Calculated properties

Q: What does DFT (PBEsol) give for MgCd$_5$S$_6$ [Cm]?
A: The atomic volume is 24 Å3/atom.

Q: What does DFT (LDA) give for B1 CdO (under uniaxial strain of -0.8% in the [001] direction)?
A: The atomic volume is 13 Å3/atom.
In experiments on unstrained CdO (Fm-3m), the volume is 12.94 Å³/atom (diffraction).

Q: What does DFT (LDA) give for HgCd$_3$Te$_4$ [Amm2]?
A: The atomic volume is 34 Å3/atom.

Task: estimate the DFT (PBEsol) result for zinc-blende CdS [F-43m] (+1% uniaxial strain along [001]).
Answer: atomic volume 25 Å3/atom
Experiment gives unstrained CdS (F-43m) a volume of 24.81 Å³/atom (diffraction).

Task: estimate the DFT (PBEsol) result for InAl3N2As2 [Cm].
Answer: atomic volume 17 Å3/atom

Task: estimate the r2SCAN+D3(BJ) result for Ti$_3$Te$_4$S$_2$ [P1].
Answer: atomic volume 25 Å3/atom

Task: estimate the SG4 result for BaSrBiInS$_5$ [Cmc2$_1$].
Answer: atomic volume 25 Å3/atom

Task: estimate the PET-OMat-S (machine-learned potential) result for LiLuTe2 [P3m1].
Answer: atomic volume 31 Å3/atom

Q: What does hybrid DFT (HSE06) give for In4Al2PSb5 [P3m1] (+3% biaxial strain in the (0001) plane)?
A: The atomic volume is 33 Å3/atom.

Task: estimate the HISS result for Na [Im-3m] (-2.25% biaxial strain in the (111) plane) (remark: doubtful: the k-mesh, or the interpolation on it, may be too coarse).
Answer: atomic volume 37 Å3/atom
As measured, unstrained Na (Im-3m) has a volume of 37.98 Å³/atom (78 K, diffraction).

Task: estimate the PET-OMAD-S (machine-learned potential) result for Cd2Hg2SeTe3 [R3m].
Answer: atomic volume 33 Å3/atom

Task: estimate the DFT (r2SCAN) result for Mn$_2$GaB$_6$ [R-3m].
Answer: atomic volume 9 Å3/atom

Task: estimate the DFT (r2SCAN) result for ScAgS$_2$ [P-42$_1$m].
Answer: atomic volume 19 Å3/atom

Task: estimate the SevenNet-0 (machine-learned potential) result for TiGe [Pnma].
Answer: atomic volume 16 Å3/atom

Task: estimate the DFT (r2SCAN) result for ZnIn$_2$SeS$_3$ [Cm].
Answer: atomic volume 25 Å3/atom

Task: estimate the DFT (PBEsol) result for AgCuGa$_2$Te$_3$S [Cm] (-1.5% equibiaxial strain in (001)).
Answer: atomic volume 26 Å3/atom